According to Tersoff (force field), alpha-quartz SiO2 (P3221) ([0001] axis strained uniaxially by +1.5%) has a V/N of 13.8 Å³ per atom. When unstrained SiO2 (P3221) is measured, the volume is 12.58 Å³/atom (298 K, diffraction). At the GGA-PBEsol level, YMnF6 (Fm-3m) shows a V/N of 17.0 Å³ per atom. According to HSE06+D3, AlCl3 (R-3) (pressure: 6 GPa) has a V/N of 19.0 Å³ per atom. In the lab, AlCl3 (C2/m) at ambient pressure shows a volume of 22.09 Å³/atom (diffraction). At the r²SCAN level, MgCu2B2 (I4/mmm) shows a V/N of 10.5 Å³ per atom.